Simulation summary

* triclinic Cd₂Sn₂HgTe₅ (P1̄, no. 2): DFT-r2SCAN theoretical energy band gap 0.00 eV
* CSi5 (C222), +4.5% biaxial strain in the (010) plane, other dimensions held: DFT-HSE06 theoretical energy band gap 0.63 eV
* monoclinic ZnHg₂S₃ (Cc, no. 9): r2SCAN0 theoretical energy band gap 1.98 eV
* Rh3ReAs4 (Pm), +1% biaxial strain in the (001) plane: vdW-DF-C09 theoretical energy band gap 0.00 eV
* monoclinic Ca₄SbBr₅ (C2/m, no. 12), +3% uniaxial strain along [010]: DFT-HSE06 theoretical energy band gap 2.39 eV
* triclinic C₁₂H₈N₂Te₄ (P1̄, no. 2), at 0.5 GPa: MN12-SX theoretical energy band gap 0.00 eV
* SnGeSc4Se8 (R3m): DFT-HSE06 theoretical energy band gap 1.47 eV
* monoclinic Cu₂HgSnSeS₂Te (Cm, no. 8): DFT-HSE06 (remark: doubtful) theoretical energy band gap 0.50 eV
* B19 WIr, -1.2% uniaxial strain along [001]: DFT-PBEsol theoretical energy band gap 0.00 eV
* Pt7Cu (Fm-3m), +1% biaxial strain in the (001) plane: DFT (LDA) theoretical energy band gap 0.00 eV
* monoclinic NaLiMgZrSe₄ (P2/m, no. 10), -0.5% uniaxial strain along [100]: DFT-HSE06 theoretical energy band gap 1.32 eV
* rhombohedral InGaAl₃Sb₅ (R3m, no. 160), R3m order with 21% unlike pairs: DFT-PBEsol (remark: doubtful: the gap is so narrow that the bands may be crossed or inverted) theoretical energy band gap 0.10 eV
* orthorhombic BeHg₃SeTe₃ (Amm2, no. 38), at 1 GPa: TASK theoretical energy band gap 0.44 eV
* Al5N2P2As (I-4m2), on the lattice of Al5N2P2Sb: DFT-HSE06 theoretical energy band gap 0.00 eV
* rhombohedral Sn₅S₂Se₂Te (R3m, no. 160), +1.6% biaxial strain in the (10-10) plane: GW (G0W0 from r2SCAN) theoretical energy band gap 0.15 eV
* high-temperature hexagonal barium monoaluminate: DFT-HSE06 theoretical energy band gap 5.61 eV [experimental value: BaAl2O4 (P63): optical gap 6.5 eV (roughly, at 10 K, by ultraviolet excitation spectroscopy, on a powder)]
* Ga4N2PAs (Cm), +3.38% shear strain between [010] and [100]: DFT-PBEsol theoretical energy band gap 0.00 eV
* orthorhombic ordered Ta₀.₅Nb₀.₅As (Imm2, no. 44), -1.2% biaxial strain in the (001) plane: vdW-DF2 theoretical energy band gap 0.00 eV
* monoclinic Sr₂Cu₂Cr₂TeS₅ (Pm, no. 6), on the lattice of Ba2Cu2Cr2TeS5: DFT-HSE06 theoretical energy band gap 1.06 eV
* monoclinic HNiOCl (Cm, no. 8), spins up-up-down: GW (G0W0 from HSE06) theoretical energy band gap 6.09 eV
* orthorhombic CaRuSi₃ (Cmmm, no. 65): DFT-HSE06 theoretical energy band gap 0.00 eV
* trigonal Ti₃Co₄Ag (P3m1, no. 156): PBEsol+DMFT theoretical energy band gap 0.00 eV
* orthorhombic RhSn₂ (Cmce, no. 64), -1% uniaxial strain along [100]: DFT-HSE06 theoretical energy band gap 0.00 eV [experimental value: unstrained RhSn2 (C16, I4/mcm): band gap 0 eV (a metal, no gap)]
* monoclinic Li₂HgSiS₃Se (Cm, no. 8): DFT-r2SCAN theoretical energy band gap 1.92 eV
* tetragonal Mg₂HgZn₂Te₅ (I4̄m2, no. 119): evGW0@r2SCAN theoretical energy band gap 2.19 eV
* BaMgSeSO8 (R3), at 7.5 GPa: mBJ theoretical energy band gap 7.01 eV
* tetragonal Ba₂Au₃Se₂Te₂ (I4/mmm, no. 139): DFT-r2SCAN theoretical energy band gap 0.00 eV
* triclinic C₆F₈O₄ (P1̄, no. 2): HSE06+D3 theoretical energy band gap 4.42 eV
* In3GaTe4, sheet, +1.5% uniaxial strain along a shortest lattice vector: DFT-r2SCAN theoretical energy band gap 1.52 eV
* monoclinic SbI₂ (C2/m, no. 12): M06-SX theoretical energy band gap 1.27 eV
* Ni7GaAs2 (I4/mmm): DFT-HSE06 theoretical energy band gap 0.00 eV
* YZn2Ga2 (I4/mmm): DFT-PBEsol theoretical energy band gap 0.00 eV